crystal; symmetry; case; functional; remark; volume per atom [Å^3/atom]; measured
Zr3TiO8; P-43m; +0.8% biaxial strain in the (001) plane; AM05; -; 10.9; -
Li₃Ba₂SrP₃; R32, rhombohedral; -; GAM; -; 25.1; -
MgCd₂P₂; P3̄m1, trigonal; -; DFT (r2SCAN); -; 20.6; -
magnesium indium telluride; P4̄2m, tetragonal; -; PET-MAD-S 1.6 (machine-learned potential); -; 35.9; -
pyrochlore lanthanum hafnate; Fd3̄m, cubic; -; AM05; -; 13.9; -
β-lead dioxide; -; (100)-plane biaxial strain: -1.2%; vdW-DF3-opt1; -; 14.3; unstrained PbO2 (P42/mnm): volume 13.88 Å³/atom (diffraction)
SnGe; C2/m, monoclinic; pressure: 2 GPa; DFT (PBEsol); -; 27.5; -
Mg₃GeO; Imma, orthorhombic; -; MACE-MPA-0 (machine-learned potential); doubtful; 15.6; -
Ti2MoAl5; Pmmm; -; HSE12s; -; 15.4; -
Ti₄CoCu₃; P4mm, tetragonal; -; DFT-LDA; -; 13.1; -
YHfNO₂; I2₁2₁2₁, orthorhombic; -; DFT (PBEsol); -; 12.9; -
TaHfMo₂P₄; Pmm2, orthorhombic; -; PET-OMAD-S (machine-learned potential); -; 15.3; -
SnGe₅C₂; R3m, rhombohedral; (0001)-plane biaxial strain: +0.75%; PET-OMAD-S (machine-learned potential); -; 18.6; -
BaSrSeTe; R3m, rhombohedral; -; DFT (r2SCAN); -; 37.1; -
sodium ozonide; P2₁, monoclinic; uniaxial strain ε = -1% along [001]; PET-OMat-S (machine-learned potential); -; 14.1; unstrained NaO3 (Imm2): volume 13.33 Å³/atom (diffraction)
Y₂ZrAs₃; I4/mmm, tetragonal; -; DFT (PBEsol); -; 22.2; -
Mg₃GaN₃; P4/mmm, tetragonal; -; hybrid DFT (HSE06); -; 12.0; -
Ca₄Co; Pm3̄m, cubic; -; PET-OMat-S (machine-learned potential); -; 33.9; -
InGa5As3Sb3; P3m1; +0.8% biaxial strain in the (0001) plane; DFT (PBEsol); -; 26.9; -
Ag₂ZnPbTe₄; I4̄2m, tetragonal; -; MS-PBEl; -; 32.8; -
In₃GaAlAs₅; Cm, monoclinic; -; PET-OMat-S+D3(BJ) (machine-learned potential); -; 26.1; -
KHClI; Pm, monoclinic; pressure: 4 GPa; DFT-LDA; -; 23.1; -
GaB₂P₃; P3m1, trigonal; pressure: 4 GPa; vdW-DF3-opt2; -; 13.9; -
Y₃As₂Bi; P3̄m1, trigonal; -; DFT (r2SCAN); -; 26.8; -
Zn₈PdPt; P4/m, tetragonal; -; MACE-MPA-0 (machine-learned potential); -; 14.4; -
In₃GaAs₃Sb; Pm, monoclinic; uniaxial strain ε = -1.5% along [001]; PET-OMat-S (machine-learned potential); -; 29.6; -
HfZrTi₂Ge₂Si₆; C2, monoclinic; -; GAM; -; 14.3; -
GaAlB₂Sb₄; Cm, monoclinic; -; DFT (r2SCAN); -; 23.2; -
CaAu₂Ag₂; I4/mmm, tetragonal; -; DFT (PBEsol); -; 20.6; -
Hf₂ZrPbSe₈; P3m1, trigonal; -; HSE06+D3(BJ); -; 24.3; -
Hf₃Al₂B₄; R32, rhombohedral; uniaxial strain ε = +1.6% along [11̄00]; r2SCAN+SOC; -; 12.5; -
ZrGeO4; I41/a; -; hybrid DFT (HSE06); -; 10.4; volume 10.41 Å³/atom (diffraction)